At the PBE+D3(BJ) level, WMo3S8 in Imm2, #44 (under +1.8% shear between [100] and [001]) shows an average nearest-neighbor distance of 2.394 Å, a min. Mo–1NN distance of 2.392 Å and a maximum first-shell bond length around molybdenum of 2.408 Å.
According to DFT (LDA), GeSiO4 in P21 has a unit-cell parameter a of 4.893 Å, a lattice constant b of 4.920 Å, a c-axis length of 6.887 Å, a ρ_calc of 3.300 g/cc, an average nearest-neighbor distance of 1.658 Å and a β angle of the conventional unit cell of 90.12 deg.
According to DFT-PBE, KAs4O6I in P6/mmm (+1% biaxial strain in the (0001) plane) has a calculated band gap E_g of 2.1 eV.
At the HSE06@PBE level, W3MoO12 in P4/mmm (+2% biaxial strain in the (110) plane, other dimensions held) shows a calculated band gap E_g of 1.8 eV.
At the PET-OMat-S (machine-learned potential) level, cubic BZO in Pm-3m, #221 (+2.25% [001] uniaxial strain, lateral dimensions fixed) shows a ΔE vs. the undeformed cell of 6.285 meV/atom and an axial stress under uniaxial loading (tensile positive) of 5.652 GPa.
At the PET-OMAD-S (machine-learned potential) level, β-tin silicon ((001) plane strained biaxially by -1%) shows a mean atomic volume of 15 Å³/atom. In the lab, unstrained Si (Fd-3m) shows a volume of 20.02 Å³/atom (diffraction).
At the HSE06@PBE level, In4SeS3 in P1, #1 ((001) plane strained biaxially by +1.5%) shows a calculated band gap E_g of 2.0 eV.
According to DFT-r2SCAN, LiNbS3 in R3c, #161 has a directionally averaged hole effective mass (harmonic mean) of 0.821 m0.
At the DFT-PBE level, hafnium titanate in P-42_1m, #113 (+1% [100] uniaxial strain) shows a calculated minimum direct band gap of 2.417 eV.
According to PW91, TiMoAl4 in Amm2, #38 has a mean atomic volume of 16 Å³/atom.
According to DFT-r2SCAN, Ru2CoSn in Pm-3m has a net spin moment of 0.9 μB/atom.
According to DFT-PBE, Mg3ZnO4 in R-3m, #166 (6 GPa) has a mean atomic volume of 10 Å³/atom.